DFT results

## Li3PO4 (lithium orthophosphate) [I-42m, no. 121]
DFT-r2SCAN results
computed energy gap: 6.81 eV
experimental value: Li3PO4 (Pnma): optical gap = 8.37 eV (single crystal, 78 K, optical absorption edge at K = 100 cm-1)

## GaAlN2 [R3m], +2% biaxial strain in the (10-10) plane
DFT-PBEsol results
static dielectric constant κ: 9.8

## BaZnCO3F2 [P6_3/m, no. 176]
HSE03 results
computed direct gap Eg,dir: 6.880 eV

## Rb2CdGeS4 [I-4, no. 82]
DFT-PBEsol results
c13: 19.79 GPa
c33: 25.45 GPa
c44: 11.42 GPa
Poisson's ratio (Voigt–Reuss–Hill average): 0.373
speed of sound (longitudinal, polycrystalline): 3.232 km/s
transverse acoustic velocity vT in polycrystalline form: 1.455 km/s

## SrEuAu2P2 [Imm2, no. 44], on the lattice of SrCaAu2P2
DFT-r2SCAN results
density of states N(E) averaged over approximately EF ± 0.4 eV: 1.044 states/eV per atom
spin polarization P close to the Fermi level: 91.24 %
maximum local spin moment: 6.517 μB

## BaSr3O4 [Pm-3m], -2% biaxial strain in the (001) plane
DFT-PBEsol results
average volume per atom: 17.5 Å³/atom

## InNbF6 [Fm-3m, no. 225]
rMGGAC results
computed energy gap: 3.04 eV

## Hf2ScN [P6_3/mmc, no. 194], +1.2% uniaxial strain along [11-20]
DFT-PBEsol results
density of states N(E) averaged over approximately EF ± 0.2 eV: 1.025 states/eV per atom
strain-induced change in total energy: 1.589 meV per atom
uniaxial tensile stress (negative in compression): 2.592 GPa

## ZrPt2SSe5 [P3m1], +2.25% uniaxial strain along [0001], other dimensions held
r²SCAN+D3(BJ) results
remark: without LO-TO splitting
highest Γ-point phonon frequency: 316 cm-1

## MgPtSi [F-43m, no. 216]
HSE12 results
computed energy gap: 0.00 eV
experimental value: MgPtSi (phase not stated): band gap = 0 eV (a metal, no gap)

## SrCaMo2O8 [I-4, no. 82]
DFT (LDA) results
average volume per atom: 12.9 Å³/atom

## Ta4Nb3 [P6/mmm]
DFT-PBEsol results
bulk modulus: 194 GPa

## Ta2V4C3N3 [P3m1, no. 156]
MACE-MPA-0 (machine-learned potential) results
bulk modulus: 239 GPa

## Ca3Y [Pm-3m, no. 221]
TM results
density of states N(E) averaged over approximately EF ± 0.2 eV: 1.647 states/eV per atom
Fermi-surface average of vF: 2.434 10⁵ m/s

## MgLaCoAl2 [P4/mmm]
DFT (LDA) results
density of states N(E) averaged over approximately EF ± 0.2 eV: 0.306 states/eV per atom

## B5AlP4As2 [P3m1, no. 156]
PET-MAD-S 1.6 (machine-learned potential) results
remark: without LO-TO splitting
highest Γ-point phonon frequency: 825 cm-1